First-principles data

With HSEsol, we obtain for germanium(II) sulfide [P6_3mc] a static permittivity of 8. Experiment gives GeS (Pnma) a static permittivity of 25.1 (along c).
Calculations on Al16ScN17 [Cmc2_1] with r2SCAN yield a static permittivity of 9.
With r2SCAN, we obtain for Pb3GeS4 [Pm] a static permittivity of 35.
Calculations on BeSiP2 [P-4m2] with r2SCAN yield a static permittivity of 10.